LaAuGe in P6$_3$mc, no. 186
functional: DFT-r2SCAN
volume per atom: 23.9 Å³ per atom
expt.: volume = 23.45 Å³/atom (diffraction)

Sr$_3$CaZn$_2$N$_4$ in Amm2, no. 38
functional: DFT (LDA)
heat of formation: -0.83 eV atom⁻¹

scheelite-type CaSeO$_4$
functional: DFT-PBEsol
remark: doubtful
m$_h$* (harmonic average over directions): 6.528 mₑ

wurtzite AlN in P63mc, -2% biaxial strain in the (0001) plane
functional: MEAM (force field)
volume per atom: 10.2 Å³ per atom
expt.: unstrained AlN (P63mc): volume = 10.43 Å³/atom (diffraction)

InTe in Fm-3m, no. 225
functional: DFT (LDA)
density of states N(E) averaged over approximately E$_F$ ± 0.2 eV: 0.424 states/eV per atom
average v$_F$: 10.88 10⁵ m/s

YHg in Pm-3m, no. 221
functional: DFT-PBEsol
density of states N(E) averaged over approximately E$_F$ ± 0.2 eV: 1.173 states/eV per atom
average v$_F$: 3.191 10⁵ m/s
modulus of rigidity (Hill average): 28.45 GPa
Young's modulus (Voigt–Reuss–Hill average): 75.68 GPa
C$_{11}$: 97.24 GPa
C$_{12}$: 62.60 GPa

V$_2$TaNbC$_4$ in P4/mmm, no. 123
functional: DFT-r2SCAN
frequency of the lowest Γ-point optical mode (negative values denote imaginary frequencies): 126.9 cm^-1

graphite (C) in P6$_3$/mmc, no. 194, (0001) plane strained biaxially by +2.4%, remaining dimensions unchanged
functional: PBE+D2
strain energy: 36.64 meV/atom
average in-plane normal stress (+ tensile, − compressive): 27.35 GPa

double perovskite Cs$_2$AgAsBr$_6$
functional: PET-OMAD-S (machine-learned potential)
volume per atom: 31.7 Å³ per atom

alpha2-Ti$_3$Al, under 3 GPa
functional: DFT-PBEsol
bulk elastic modulus: 133 GPa
expt.: Ti3Al (P63/mmc) at ambient pressure: bulk modulus = 113 GPa

NaCl-type LiI, ε_[001] = +2%, uniaxial
functional: DFT-PBEsol
frequency of the lowest Γ-point optical mode (negative values denote imaginary frequencies): 119.8 cm^-1

alpha-Ti in P6$_3$/mmc, no. 194, under 15 GPa
functional: PET-OMAD-S (machine-learned potential)
modulus of rigidity (Hill average): 26.53 GPa
Young's modulus (Voigt–Reuss–Hill average): 75.32 GPa
C$_{11}$: 185.8 GPa
C$_{12}$: 162.2 GPa
C$_{13}$: 111.4 GPa
C$_{33}$: 260.6 GPa
expt.: Ti (P63/mmc) at ambient pressure: Young's modulus = 120 GPa (typical value); Ti (hcp, P63/mmc) at ambient pressure: C11 = 162.4 GPa (single crystal, 298 K), C12 = 92 GPa; Ti (α (hcp), P63/mmc) at ambient pressure: shear modulus = 45.6 GPa (293 K); Ti (α, hexagonal close-packed, P63/mmc) at ambient pressure: C13 = 69 GPa (single crystal, 298 K, adiabatic), C33 = 180.7 GPa (single crystal, 298 K, adiabatic)

BPS$_4$ in I-4, no. 82
functional: PBE0
computed E$_g$ (direct): 4.037 eV
expt.: BPS4 (alloy, Ibam): band gap = 3.3 eV (UV-vis-NIR spectroscopy)

fluorite CaF$_2$, ε$_{biax}$ = -1.5% in the (001) plane
functional: GW (G0W0 from PBE)
computed energy gap: 10.66 eV
expt.: unstrained CaF2 (Fm-3m): band gap = 11.8 eV

K$_2$AgP in Cmcm, no. 63
functional: PET-OMAD-S (machine-learned potential)
volume per atom: 27.3 Å³ per atom
expt.: volume = 28.14 Å³/atom (diffraction)

GaBP2 in P-4m2
functional: rSCAN
m$_h$* (harmonic average over directions): 0.244 mₑ

β-cristobalite SiO$_2$ in I-42d, no. 122
functional: BKS (force field)
remark: doubtful
volume per atom: 16.9 Å³ per atom
expt.: SiO2 (P3221): volume = 12.56 Å³/atom (298 K, diffraction)

B1 InN
functional: DFT (LDA)
volume per atom: 12.4 Å³ per atom
expt.: InN (P63mc): volume = 15.39 Å³/atom (diffraction)

Ca$_2$N in R-3m, no. 166, (0001) plane strained biaxially by +1.5%, remaining dimensions unchanged
functional: revPBE
density of states N(E) averaged over approximately E$_F$ ± 0.2 eV: 0.292 states/eV per atom
average v$_F$: 4.838 10⁵ m/s
orientationally averaged unscreened plasma frequency: 2.714 eV
intraband plasma frequency ω$_p$ (E ∥ ab): 3.267 eV
Drude plasma frequency for light polarized along c: 0.859 eV
orientation-averaged ρλ product: 32.87 10⁻¹⁶ Ω m²
expt.: unstrained Ca2N (R-3m): plasma energy = 2.78 eV (Drude-Lorentz fit to reflectivity)

TiAgGa2 in P4/mmm
functional: PET-OMAD-S (machine-learned potential)
bulk elastic modulus: 107 GPa

InAlN2 in R3m
functional: DFT-PBEsol
remark: without LO-TO splitting
highest Γ-point phonon frequency: 717 cm^-1

Al3PAsSb in Imm2
functional: PET-OMAD-S (machine-learned potential)
heat of formation: -0.33 eV atom⁻¹

Na$_2$BrF in P4/mmm, no. 123
functional: DFT-PBE
volume per atom: 21.6 Å³ per atom

BeTe in F-43m, no. 216, ε$_{biax}$ = +2.25% in the (001) plane
functional: DFT-PBEsol
low-frequency dielectric constant: 8.7

InBN$_2$ in P-4m2, no. 115
functional: PW91
computed energy gap: 0.85 eV

ordered SnSb$_{0.25}$As$_{0.75}$ in Pm-3m, no. 221
functional: DFT-PBE
remark: doubtful
density of states N(E) averaged over approximately E$_F$ ± 0.4 eV: 0.410 states/eV per atom

SrPd2Si2 in I4/mmm
functional: DFT (LDA)
density of states N(E) averaged over approximately E$_F$ ± 0.2 eV: 0.557 states/eV per atom

L10 AuCu in P4/mmm, +0.5% biaxial strain in the (001) plane
functional: PET-OMat-S (machine-learned potential)
remark: without LO-TO splitting
highest Γ-point phonon frequency: 187 cm^-1

TiCuAl$_2$ in P-6m2, no. 187
functional: EAM (force field)
C$_{44}$: 21.27 GPa
Poisson's ratio (Voigt–Reuss–Hill average): 0.351
longitudinal acoustic velocity (polycrystalline average): 5.357 km s⁻¹
v$_t$ (polycrystal): 2.566 km s⁻¹
Debye characteristic temperature from elastic data: 341.0 K

bcc Ba, ε_[111] = +1.2%, uniaxial
functional: DFT (LDA)
density of states N(E) averaged over approximately E$_F$ ± 0.2 eV: 1.232 states/eV per atom
average v$_F$: 3.890 10⁵ m/s
orientationally averaged unscreened plasma frequency: 3.464 eV
intraband plasma frequency ω$_p$ (E ∥ ab): 3.467 eV
Drude plasma frequency for light polarized along c: 3.458 eV
orientation-averaged ρλ product: 21.39 10⁻¹⁶ Ω m²

tetragonal PtS, ε$_{biax}$ = -3% in the (001) plane
functional: DFT-PBEsol
unit-cell edge length a: 3.365 angstrom
lattice parameter c: 6.230 angstrom
crystallographic density D$_x$: 10.69 g cm⁻³
average nearest-neighbor distance ⟨d$_{NN}$⟩: 2.293 angstrom
shortest Pt nearest-neighbour distance: 2.293 angstrom
first-shell Pt bond distance (max.): 2.293 angstrom
expt.: unstrained PtS (cooperite, P42/mmc): density = 10.254 g/cm³ (298 K, X-ray diffraction); unstrained PtS (tetragonal, P42/mmc): a = 3.47, c = 6.109 Å

zinc-blende BAs, under 6 GPa
functional: DFT-PBEsol
Poisson's ratio (Voigt–Reuss–Hill average): 0.178
longitudinal acoustic velocity (polycrystalline average): 7.983 km s⁻¹
v$_t$ (polycrystal): 4.996 km s⁻¹
Debye characteristic temperature from elastic data: 694.4 K
expt.: BAs (F-43m) at ambient pressure: Debye temperature = 668 K (single crystal, calorimetric, low-temperature heat capacity); BAs (cubic, F-43m) at ambient pressure: Poisson's ratio = 0.22